Simulation summary

At the DFT (PBE) level, Fe₄CaP₂ (space group #136) shows a total magnetic moment per atom of 0.51 μB/atom.
According to DFT-LDA, ordered In₀.₇₅Ga₀.₂₅Se₀.₇₅S₀.₂₅ (space group #156) has an electron band mass of 0.08 m0.
According to GW (G₀W₀@PBE), h-ScN has a calculated E_gap of 1.36 eV. As measured, ScN (rock salt, Fm-3m) has a band gap of 1.2 eV (ARPES).
According to rev-vdW-DF2, MnBr₂ (space group #166) (remark: not the ground state) has a total magnetic moment per atom of 1.67 μB/atom.
According to PET-MAD-S 1.6 (machine-learned potential), BiCa₂Cl (space group #156) has an elastic modulus C44 of 1.38 GPa, a ν (Hill average) of 0.410, a vL (polycrystal) of 2.873 km/s, a transverse elastic wave velocity in the polycrystal of 1.121 km/s and a θD from the mean sound velocity of 115.7 K.
According to DFT-LDA, Al₆P₅As (space group #156) (+2% biaxial strain parallel to (0001)) has a calculated Eg^dir of 2.086 eV.
At the PET-OMat-S+D3(BJ) (machine-learned potential) level, MgZnO2 (space group P4/mmm) (+3% biaxial strain in the (001) plane) shows a volume of 10.0 Å³/atom.
At the DFT-LDA level, Sn (space group #65) shows a volume of 27.0 Å³/atom. Experimentally, Sn (I41/amd) has a volume of 27.06 Å³/atom (298 K, diffraction).
At the LDA (VWN) level, GeSi₃C₃Sn (space group #156) (pressurized to 3 GPa) shows an electronic DOS in a window of about ±0.2 eV centered on the Fermi energy of 0.229 states/eV per atom.
At the rigid-ion Morse (force field) level, cubic perovskite TiSrO₃ (+1.6% [110] uniaxial strain, lateral dimensions fixed) shows a total energy per atom referenced to zero strain of 2.940 meV per atom and a uniaxial stress σ (positive in tension) of 4.792 GPa.
According to DFT (PBE), MoRe₂O₉ (space group #123) (-3% axial strain in the [110] direction) has a volume of 13.6 Å³/atom.
At the r²SCAN+D3(BJ) level, ordered W₀.₅Mo₀.₅Se₁.₅Te₀.₅ (space group #156) (-3.6% biaxial strain parallel to (0001)) shows a cell length a of 3.236 Å, a cell length c of 27.07 Å, a ρ of 8.716 g/cm3, an average nearest-neighbour interatomic distance of 2.542 Å, a minimum first-shell coordination distance d_min of Mo of 2.505 Å and a d_max from Mo to its first coordination shell of 2.686 Å.
At the DFT-LDA level, Ta2Ru2Ni3Si8 (space group R3m) (+1.5% biaxial strain in the (0001) plane, other dimensions held) shows a calculated E_gap of 0.00 eV.
According to DFT (PBE), Pb5SnS4Se2 (space group C2/m) has a volume of 27.7 Å³/atom.
According to DFT (PBEsol), CdMg2ZnTe4 (space group P-42m) has a cell length a of 6.358 Å, a cell length c of 6.365 Å, a ρ of 4.755 g/cm3, an average nearest-neighbour interatomic distance of 2.703 Å, a minimum first-shell coordination distance d_min of Te of 2.651 Å and a d_max from Te to its first coordination shell of 2.810 Å.
At the PET-MAD-S 1.6 (machine-learned potential) level, AlNbTiC (space group #187) (+2% axial strain in the [0001] direction) shows a lowest Γ-point phonon frequency excluding acoustic modes (imaginary reported as negative) of 88.49 cm-1.
According to PET-MAD-S 1.6 (machine-learned potential), TaTiSr₂O₆ (space group #123) (+0.75% biaxial strain parallel to (001)) has a total energy per atom referenced to zero strain of 1.760 meV per atom and an average in-plane normal stress (+ tensile, − compressive) of 2.942 GPa.
At the rev-vdW-DF2 level, CdPSe₃ (space group #148) (-2% biaxial strain parallel to (0001)) shows a total energy per atom referenced to zero strain of 6.546 meV per atom and an average in-plane normal stress (+ tensile, − compressive) of -2.140 GPa.
At the MACE-MPA-0 (machine-learned potential) level, RuFe2Co (space group P4/mmm) shows a VRH shear modulus G of 85.88 GPa, a Young's modulus E in the Hill approximation of 224.5 GPa, an elastic modulus C11 of 255.6 GPa, an elastic modulus C12 of 162.8 GPa, an elastic modulus C13 of 166.3 GPa and an elastic modulus C33 of 243.2 GPa.
According to LDA (VWN), GeBi₄Te₇ (space group #164) has a directional harmonic mean hole mass ⟨1/mh*⟩⁻¹ of 0.084 m0.
According to DFT (PBEsol), In₂Ba (space group #129) (-4.5% axial strain in the [110] direction) has a mean transverse normal strain of 0.960 %.
According to PBE+D3(BJ), ordered BiSbSe₁.₅S₀.₅Te (space group #8) has a ρ of 6.945 g/cm3, an average nearest-neighbour interatomic distance of 2.843 Å, a cell length a of 14.35 Å, a unit cell dimension b of 8.289 Å, a cell length c of 10.67 Å and an angle β between the conventional lattice vectors a and c of 116.7 °.
According to DFT (PBE), L12 Ru₃Nb has an enthalpy of formation of -0.14 eV/atom.
At the r2SCAN meta-GGA level, ordered Ga₄Sn₀.₅Ge₀.₅O₈ (space group #2) shows a volume of 11.3 Å³/atom.